DFT results

Crystal	Symmetry	Case	lab value	Theory	Remark	Net moment [μB/atom]
tetragonal Fe2Co2PtNi	P4/mmm	-	-	PBE	-	1.72
YMn6Sn4Ge2	P6/mmm	-	saturation moment per atom 0.9846 μB (hexagonal, Ge on 2c, single crystal, 1.8 K, DC magnetization)	PBEsol	-	0.94
wurtzite-stannite Cu2MnSiS4	-	-	-	PBE	-	0.62
(110)-oriented tetragonal Fe3MnPtNi surface	P4mm	3.6 Å film	-	PBEsol	-	2.29
(001)-oriented B20 manganese monosilicide surface	P2_13	4.5 Å film	-	PBEsol	-	1.13
tetragonal Ba2ZrMnO6	P4/mmm	-	-	PBE	not the ground state	0.30
ZrWC2	-	(11-20) slab, about 9 Å thick (on the ordered crystal's own axes), with Ti for the outermost W	-	r2SCAN	-	0.00
NiSi2	-	(111) film, about 9 Å thick, with V for the outermost Si	-	BLYP	-	0.27
(100)-oriented tetragonal TiTaO4 surface	I-4m2	7.9 Å film	-	PBEsol	-	0.07
trigonal CoCu	P-3m1	-	-	PBEsol	-	0.80
Ru	-	(111) film, about 11 Å thick, with Co for the outermost Ru	-	PBE	-	0.71
(100)-oriented triclinic BaFe2P2O8 surface	P-1	12.1 Å film	-	r2SCAN	-	0.62
monoclinic Cr2TiS4	C2/m	-	-	PBEsol	-	0.84
NaTmO2	I41/amd	(001) surface, 5.1 Å film	-	PBE	-	0.50
TiAu	-	(110) slab, about 7 Å thick, with Pt for the outermost Au	-	PBEsol	-	0.20
(110)-oriented CuAu-type NiPt surface	-	11.5 Å film	-	LDA	-	0.56
(001)-oriented orthorhombic Mo2Fe surface	Fmmm	6.4 Å film	-	PBE	-	0.79
PtNi2	P-3m1	(10-11) surface, 4.3 Å film	-	PBEsol	-	0.59
orthorhombic Fe2Co	Fmmm	-	-	PW91	-	2.27
tetragonal Li2FeNiO4	I-4m2	-	-	LDA	-	0.35
L10 MnGa	P4/mmm	-	-	PBEsol	-	1.27
(100)-oriented tetragonal VNbO4 surface	I-4m2	3.9 Å film	-	PBEsol	-	0.28
(110)-oriented tetragonal TiTaRuCo surface	P4mm	8.7 Å film	-	PBE	-	0.15
orthorhombic manganese phosphide (MnP)	Pnma	(100) face, 10.3 Å film	-	LDA	-	0.88
tetrataenite (FeNi)	-	(110) face, 8.7 Å film	-	PBEsol	-	1.68
MnFeNi4Pt2	P-4m2	-	-	PBE	-	1.24
Mn2As	P4/nmm	-	-	PBEsol	-	1.62
PdNi	R-3m	(10-10) surface, 6.1 Å film	-	PW91	-	0.54
CoFe	Cmme	(010) surface, 4.0 Å film	-	PBEsol	-	2.24
CuVOTe	P4/nmm	(100) surface, 7.2 Å film	-	PBEsol	-	0.31
GdN	Fm-3m	(001) surface, 9.8 Å film	-	LDA	-	3.50
Co	-	(001) film, about 14 Å thick, with Rh for the outermost Co	-	LDA (VWN)	-	1.22